Task: estimate the r2SCAN+rVV10 result for triclinic AuCAs [P-1].
Answer: volume per atom 16 Å^3/atom

Task: estimate the HSE06 result for La2Tc3O9 [C2/c].
Answer: volume per atom 13 Å^3/atom

Q: What does r2SCAN+rVV10 give for orthorhombic C3Sb5As [Cmm2]?
A: The volume per atom is 22 Å^3/atom.

Task: estimate the r²SCAN result for Th3P4-type titanium(IV) nitride [I-43d].
Answer: volume per atom 9 Å^3/atom

Task: estimate the r²SCAN result for tetragonal SnGa2Fe [P-4].
Answer: volume per atom 20 Å^3/atom

Task: estimate the r2SCAN+rVV10 result for Cu4Bi2O [P1].
Answer: volume per atom 17 Å^3/atom

Q: What does r²SCAN give for cubic LiBeGe14Bi [F-43m]?
A: The volume per atom is 22 Å^3/atom.

Task: estimate the r2SCAN+rVV10 result for Co2O2(TeO3) [C2/c].
Answer: volume per atom 11 Å^3/atom

Task: estimate the r²SCAN result for ScRuSn2 [P42/mnm].
Answer: volume per atom 22 Å^3/atom

Q: What does r²SCAN give for Ba4CoFeN4 [P21/m]?
A: The volume per atom is 22 Å^3/atom.

Task: estimate the r²SCAN result for orthorhombic divanadium carbide (V2C) [Pbcn].
Answer: volume per atom 11 Å^3/atom
As measured, it has a volume of 10.99 Å³/atom (diffraction).

Task: estimate the r²SCAN result for orthorhombic TiIn2CaO6 [Pca21].
Answer: volume per atom 12 Å^3/atom

Q: What does r²SCAN give for trigonal SnFe2Ge [P-3m1]?
A: The volume per atom is 19 Å^3/atom.

Task: estimate the r²SCAN result for orthorhombic Zn2Mg2SiN4 [Pca21].
Answer: volume per atom 12 Å^3/atom

Q: What does r2SCAN+rVV10 give for rhombohedral SiAs2S5 [R-3m]?
A: The volume per atom is 20 Å^3/atom.

Q: What does r²SCAN give for SrAl2Ge2 [I4/mmm]?
A: The volume per atom is 22 Å^3/atom.